Computed values

Compound & Symmetry & System & Method & Remark & Result & measured \\
\hline
Co$_2$InAg$_3$Cu$_4$ & Amm2 & - & GGA-PBEsol & - & net spin moment 0.31 μ_B/atom & - \\
Ti$_2$PdZn & I4/mmm & (100) facet, 3.8 Å thick film & PET-MAD-S 1.6 (machine-learned potential) & - & surface formation energy 1.83 J/m² & - \\
K$_2$Ni$_3$S$_4$ & Fddd & (010) facet, 9.9 Å thick film & EV93 & - & calculated band gap 0.00 eV & - \\
BeAg2SnS4 & I-42m & Si substituting for Sn, 1 in 4 & r²SCAN & - & calculated widest gap in the density of states around E$_F$ 0.998 eV; calculated E$_{LUMO}$ − E$_{HOMO}$ 0.998 eV & - \\
CdHg4SSe4 & Imm2 & (010) surface, 4.3 Å film & r²SCAN & - & CBM depth below vacuum 4.20 eV & - \\
cubic BaF$_2$ & - & - & GGA-PBEsol & - & atomic volume 19.3 Å3/atom & volume 19.86 Å³/atom (diffraction) \\
TiSiNbGe$_3$ & C2 & (100) facet, 6.4 Å thick film & mBEEF & doubtful: it includes the strain energy of another functional's geometry & surface formation energy 1.67 J/m² & - \\
Y$_4$Ni$_8$AlGaGe$_6$ & I$\bar{4}$2m & - & PET-OMat-S (machine-learned potential) & - & formation enthalpy -0.70 eV/atom & - \\
SrMgP$_2$O$_7$ & C2 & - & GGA-PBEsol & - & mean interatomic distance between strontium and its 6 nearest neighbouring atoms 2.494 angstrom; mean interatomic distance between magnesium and its 6 nearest neighbouring atoms 2.133 angstrom & - \\
Ca5Ga & P4/mmm & (110) surface, 5.3 Å film & PET-MAD-S 1.6 (machine-learned potential) & - & surface formation energy 0.55 J/m² & - \\
Sc$_4$GeTe$_3$ & Cmmm & iodine dopant on a tellurium site (site 2 of 2), 1 of 12 replaced & r²SCAN & - & substitution energy 1.20 eV & - \\
GeTiTe$_3$ & R$\bar{3}$ & 2D form, 1L nanosheet & rMS-RPBEl & - & work function Φ 4.50 eV & - \\
PtTe & - & (101) thin film, approx. thickness 14 Å, Se instead of the outermost Te & GGA-PBEsol & - & mean NN distance 2.510 angstrom; height difference Δz between the highest and lowest atoms 10.85 angstrom; substituent–host NN distance in the slab 2.377 angstrom & - \\
GaAl$_3$N$_4$ & P$\bar{4}$m2 & neutral vacancy on the nitrogen sublattice (next to 2 Al and 2 Ga), 32-atom supercell & DFT-LDA & doubtful & net spin magnetization integrated over the cell 0.000 Bohr magnetons; largest local magnetic moment (spin contribution) 0.000 Bohr magnetons & - \\
La$_2$Ru$_2$Al & Immm & neutral vacancy on the aluminum sublattice, 35-atom supercell & r²SCAN & - & mean density of states in a window of roughly ±0.4 eV centred on E$_F$ 0.607 states/eV per atom & - \\
Rb2NaIrCl6 & I4/m & neutral Cl interstitial, 30-atom cell & GGA-PBEsol & - & net spin magnetization integrated over the cell 0.994 Bohr magnetons; largest local magnetic moment (spin contribution) 0.169 Bohr magnetons & - \\
lakargiite (CaZrO$_3$) & - & ruthenium dopant on a zirconium site, 1 of 8 replaced & MACE-MPA-0 (machine-learned potential) & - & substitution energy 7.42 eV & - \\
MgCd$_2$HgTe$_4$ & P3m1 & - & GGA-PBEsol & - & θ$_D$^el 153.4 K & - \\
RbLiCdS$_2$ & C2/m & - & r²SCAN & - & atomic volume 26.0 Å3/atom & - \\
WPt6Ni & P4/mmm & Al substituting for Pt (next to 8 Pt and 4 W), 1 in 24 & GGA-PBEsol & - & mean density of states in a window of roughly ±0.4 eV centred on E$_F$ 1.026 states/eV per atom; spin polarisation near the Fermi level -15.09 %; net spin magnetization integrated over the cell 2.472 Bohr magnetons; largest local magnetic moment (spin contribution) 0.412 Bohr magnetons & - \\
Ti$_3$MoNi$_2$ & P4/mmm & neutral antisite titanium on the nickel sublattice, supercell size: 24 atoms, reference: pure elements & MACE-MPA-0 (machine-learned potential) & - & formation energy 1.22 eV & - \\
Pd$_7$Sn & Fm$\bar{3}$m & arsenic dopant on a tin site, 1 of 4 replaced & HSE & doubtful: it includes the strain energy of another functional's geometry & substitution energy 1.17 eV & - \\
Au & Fm$\bar{3}$m & - & rev-vdW-DF2 & - & mean density of states in a window of roughly ±0.2 eV centred on E$_F$ 0.282 states/eV per atom; ⟨v$_F$⟩ 13.49 10⁵ m/s & - \\
Hf3Ti3C2N4 & P3m1 & Mo substituting for Hf (site 2 of 3), 1 in 12 & r²SCAN & - & substitution energy 2.63 eV & - \\
BaCuSi & P$\bar{6}$m2 & (11$\bar{2}$0) facet, 8.2 Å thick film & DFT-LDA & - & work function Φ 3.08 eV & - \\
GaTaO4 & C2/m & - & GGA-PBEsol & - & G$_{Hill}$ 56.62 GPa; polycrystalline Young's modulus (Hill) 153.8 GPa; VRH Poisson's ratio 0.358; isotropic aggregate V$_P$ 6.072 km s⁻¹; polycrystalline shear wave velocity 2.856 km s⁻¹ & - \\
Zr$_3$TiSeTe$_7$ & P3m1 & - & r2SCAN+D3(BJ) & - & mean density of states in a window of roughly ±0.4 eV centred on E$_F$ 0.373 states/eV per atom & - \\
CsLaTe$_2$ & R3m & bismuth dopant on a tellurium site (site 1 of 2), 1 of 14 replaced & GGA-PBEsol & - & calculated widest gap in the density of states around E$_F$ 1.233 eV; calculated E$_{LUMO}$ − E$_{HOMO}$ 0.000 eV & - \\
Ti$_6$TaIn$_5$ & Cmmm & (010) facet, 13.1 Å thick film & vdW-DF2 & doubtful: it includes the strain energy of another functional's geometry & surface formation energy 0.85 J/m² & - \\
MgLaIrSi$_2$ & I$\bar{4}$m2 & (100) facet, 6.2 Å thick film & vdW-DF2 & - & work function Φ 3.44 eV & - \\
MnCO3 & P2/c & (001) surface, 11.6 Å film & r2SCAN+rVV10 & not the ground state & valence band maximum below the vacuum level 5.60 eV & - \\
ScMnRh$_6$ & Pmmm & neutral antisite scandium on the manganese sublattice, 32-atom supercell & r²SCAN & - & mean density of states in a window of roughly ±0.4 eV centred on E$_F$ 0.928 states/eV per atom; spin polarisation near the Fermi level 4.86 %; net spin magnetization integrated over the cell 3.623 Bohr magnetons; largest local magnetic moment (spin contribution) 3.856 Bohr magnetons & - \\